Computed values

Compound; Space group; System; Functional; Remark; Result; observed
Ni₂InBi; Pmn2₁; -; PET-OMat-S (machine-learned potential); -; mean atomic volume 17.8 Å^3/atom; -
RuCo₃Si₄; R3; uniaxial ε_[1-100] = +1%, ε_⊥ = 0; DFT-PBEsol; -; net magnetic moment μ 0.10 μ_B/atom; -
Ge3Si3N8; Pm; +0.8% biaxial strain in the (010) plane; DFT (LDA); -; hole effective mass (harmonic mean over directions) 1.153 m₀; -
Ta₂TiVC₄; P2/m; -; MACE-MPA-0 (machine-learned potential); -; "Voigt–Reuss–Hill shear modulus 205.9 GPa; E_Hill 508.6 GPa"; -
PtCd2; Fm-3m; on the lattice of PtGa2; MACE-MPA-0 (machine-learned potential); -; "Voigt–Reuss–Hill shear modulus 14.70 GPa; E_Hill 43.27 GPa; c11 278.4 GPa; c12 239.4 GPa; c44 12.14 GPa; VRH Poisson's ratio 0.471"; -
MoHfO₄; Cmmm; pressure: 8 GPa; DFT-PBEsol; -; mean atomic volume 11.5 Å^3/atom; -
titanium monoaluminide; P2/m; -; DFT (r2SCAN); -; D(E) averaged from about 0.2 eV below to about 0.2 eV above E_F 0.642 states/eV per atom; -
delta-titanium dihydride; -; +1.2% uniaxial strain parallel to [111]; DFT (r2SCAN); without LO-TO splitting; highest Γ-point phonon frequency 1349 cm-1; -
Li2HfMoO6; R3; -1.5% uniaxial strain along [0001]; DFT-PBEsol; -; calculated direct band gap 2.627 eV; -
Co₃NiSi₈; Cmmm; -; DFT-PBE; -; mean atomic volume 12.9 Å^3/atom; -
Chevrel-phase Mo₆PbS₈; -; biaxially strained by -3% in the (0001) plane; DFT-PBEsol; -; "lattice constant a 8.814 angstrom; cell length c 11.65 angstrom; volumetric mass density 6.605 g/cm³; average nearest-neighbor distance 2.419 angstrom; shortest center-to-vertex distance in the Mo coordination polyhedron 2.370 angstrom; largest Mo–ligand distance in the first coordination shell 2.773 angstrom"; "unstrained Mo6PbS8 (R-3): a = 9.198, c = 11.442 Å (diffraction); unstrained Mo6PbS8 (Chevrel, R-3): density 6.18 g/cm³"
TaCrSiC; P-3m1; pressure: 15 GPa; AM05; -; D(E) averaged from about 0.2 eV below to about 0.2 eV above E_F 0.656 states/eV per atom; -
InGe; I-4m2; -; DFT (r2SCAN); -; "D(E) averaged from about 0.2 eV below to about 0.2 eV above E_F 0.469 states/eV per atom; average Fermi velocity 10.38 10⁵ m/s"; -
TaAs; Fm-3m; -; DFT-PBE; -; "D(E) averaged from about 0.2 eV below to about 0.2 eV above E_F 0.829 states/eV per atom; energy relative to the I41md phase 567.9 meV/atom"; -
Sn₃GeSi₂N₈; C2; -0.8% uniaxial strain parallel to [010]; WC; -; electron effective mass 0.19 m₀; -
TiMo2WTe8; Pmm2; +3% biaxial strain in the (010) plane; rev-vdW-DF2; -; "largest W–ligand distance in the first coordination shell 2.757 angstrom; strain along the (010) plane normal -2.059 %"; -